DFT results

| Formula | Space group | experimental value | Theory | Bulk modulus K [GPa] |
|---|---|---|---|---|
| Al5Mn5Li2 | P4/mmm | - | r2SCAN meta-GGA | 68 |
| GaAu2Mg | P6_3/mmc | - | r2SCAN meta-GGA | 107 |
| Pb3PtBa | I4mm | - | r2SCAN meta-GGA | 55 |
| LuSF | P-3m1 | - | DFT (PBE) | 82 |
| Na2Se3 | Cmc2_1 | - | r2SCAN+rVV10 | 26 |
| Fe2AcTbO6 | Pmc2_1 | - | r2SCAN+U | 179 |
| beta-AgMgSb | P4/nmm | - | r2SCAN meta-GGA | 62 |
| β-SO3 | - | - | r2SCAN+rVV10 | 13 |
| VIr3 | Pm-3m | - | r2SCAN meta-GGA | 349 |
| calcite-type ScBO3 | - | bulk modulus 166 GPa (synchrotron powder XRD in a diamond anvil cell at room temperature) | r2SCAN meta-GGA | 176 |
| NbScBO | Cmcm | - | DFT (PBE) | 206 |
| SnIrEr | P-62m | - | DFT (PBE) | 122 |